Benchmark for Ga(IO3)3 (P63)

Band gap: calculated: GGA-PBE 3.30 eV; HSE06@PBE 4.67 eV; HSE03 4.22 eV; r²SCAN 3.96 eV; r²SCAN+D3(BJ)-ATM 3.95 eV; GGA-PBEsol 3.11 eV; PBE0 5.66 eV; LDA 3.00 eV; r²SCAN+rVV10 3.88 eV; HSE06+D3 4.96 eV; HSE06 4.91 eV; QSGW 6.96 eV; PW91 3.24 eV; DD-r²SCANH with spin-orbit coupling 5.97 eV | expt.: 3.94 eV (powder, optical measurement)
Lattice constant c: calculated: r²SCAN 5.311 Å; GGA-PBE 5.469 Å; GGA-PBEsol 5.211 Å | expt.: 5.286 Å (290 K, diffraction)
Volume: calculated: HSE06 15.02 Å³/atom; CHGNet 0.3.0 (machine-learned potential) 14.9 Å³/atom; GGA-PBE 15.47 Å³/atom; r²SCAN+D3(BJ)-ATM 14.5 Å³/atom; r²SCAN 14.73 Å³/atom; SevenNet-0 (machine-learned potential) 15.41 Å³/atom; r²SCAN+rVV10 14.2 Å³/atom; GGA-PBEsol 14.23 Å³/atom; MACE-MPA-0 (machine-learned potential) 15.38 Å³/atom; SevenNet-l3i5 (machine-learned potential) 15.45 Å³/atom; HSE06+D3 14.21 Å³/atom | expt.: 14.56 Å³/atom (290 K, diffraction)
Lattice constant a: calculated: GGA-PBEsol 9.056 Å; GGA-PBE 9.216 Å; r²SCAN 9.126 Å | expt.: 9.092 Å (290 K, diffraction)